CaZrGa in P4/nmm was studied in r2SCAN, where its ΔHf equals -0.36 eV atom⁻¹. ZrNbN2 in Pmma was studied in PBEsol (remark: without LO-TO splitting), where its highest-frequency Γ mode without LO–TO splitting equals 667 cm⁻¹. Within PBEsol, HfRu2Ge in Fm-3m is found to have a V/N of 14.8 A^3/atom. BaCuAlSi2 in I-4m2 (uniaxial [001] strain of +1.6%, laterally clamped) was studied in LDA, where its lowest Γ-point phonon frequency excluding acoustic modes (imaginary reported as negative) equals 34.39 cm⁻¹. Within PBEsol, In2Al5N4As3 in Cm (at the lattice parameters of In2Ga5N4As3) is found to have a lowest Γ-point phonon frequency excluding acoustic modes (imaginary reported as negative) of 55.88 cm⁻¹. Within PBEsol, rock-salt SrO in Fm-3m (-0.8% uniaxial strain along [111]) is found to have a V/N of 16.9 A^3/atom. In experiments on unstrained SrO (Fm-3m), the volume is 17.19 Å³/atom (298 K, diffraction). CdSiP2 in I-42d (+1% uniaxial strain along [100]) was studied in N12 (remark: without LO-TO splitting), where its highest-frequency Γ mode without LO–TO splitting equals 487 cm⁻¹. Within r2SCAN+SOC, Ti3Mo3IrCu in R3 is found to have a V/N of 15.1 A^3/atom. Within MACE-MPA-0 (machine-learned potential), ZrWVN2 in Cc is found to have a ΔHf of -0.88 eV atom⁻¹. Pt2AuCu3 in P4/mmm was studied in r2SCAN, where its lowest Γ-point phonon frequency excluding acoustic modes (imaginary reported as negative) equals 82.08 cm⁻¹. LuLaN2 in R-3m was studied in r2SCAN, where its ΔHf equals -1.71 eV atom⁻¹. Within CHGNet 0.3.0 (machine-learned potential), Si7C in P-4m2 (+1% biaxial strain in the (001) plane) (remark: doubtful: it relaxed to a cell whose proportions differ from the given one's by over 8%) is found to have a V/N of 17.0 A^3/atom. Ge3Si5 in R3m (+1.6% uniaxial strain along [0001], other dimensions held) was studied in optPBE-vdW, where its calculated bandgap equals 0.53 eV. Cd4SiGeO8 in F-43m (at the lattice parameters of Zn4SiGeO8) was studied in HLE16, where its calculated minimum direct band gap equals 3.362 eV. Tl2ZrF6 in P-3m1 (external pressure of 7.5 GPa) was studied in r2SCAN, where its lowest Γ-point phonon frequency excluding acoustic modes (imaginary reported as negative) equals 60.40 cm⁻¹, its one-third of the trace of the high-frequency dielectric tensor equals 3.236, its direction-averaged n(0) equals 1.799 and its birefringence (ne − no) equals -0.047. ordered Ga0.75Al0.25N in I-42m ((001) biaxial strain, ε = +2.4%) was studied in PET-MAD-S 1.6 (machine-learned potential), where its V/N equals 11.4 A^3/atom.